Calculations on tetragonal sodium tetrathiostannate (P$\bar{4}$2$_1$c, tetragonal) with r²SCAN yield an average volume per atom of 24 Å³ per atom.
With r²SCAN, we obtain for tetragonal SrRh$_2$Sb$_2$ (P4/nmm, tetragonal) an average volume per atom of 22 Å³ per atom.
Calculations on trigonal Ba$_2$PtOsN$_2$ (P$\bar{3}$m1, trigonal) with r2SCAN+rVV10 yield an average volume per atom of 26 Å³ per atom.
Experimentally, Gd2O2Se (P-3m1) has a volume of 17.81 Å³/atom (diffraction). Calculations on trigonal gadolinium oxyselenide (P$\bar{3}$m1, trigonal) with r²SCAN yield an average volume per atom of 18 Å³ per atom.
Calculations on La2AsTe (P63/mmc) with r²SCAN yield an average volume per atom of 32 Å³ per atom.
With r2SCAN+rVV10, we obtain for UPd2Ge2 (I4/mmm, no. 139) an average volume per atom of 18 Å³ per atom.
Experiment gives BaSe2 (C2/c) a volume of 33.10 Å³/atom (diffraction). Calculations on tetragonal barium diselenide (I4/mcm, tetragonal) with HSE yield an average volume per atom of 32 Å³ per atom.
Calculations on Pb2FeRuO6 (R3) with r2SCAN+rVV10 yield an average volume per atom of 12 Å³ per atom.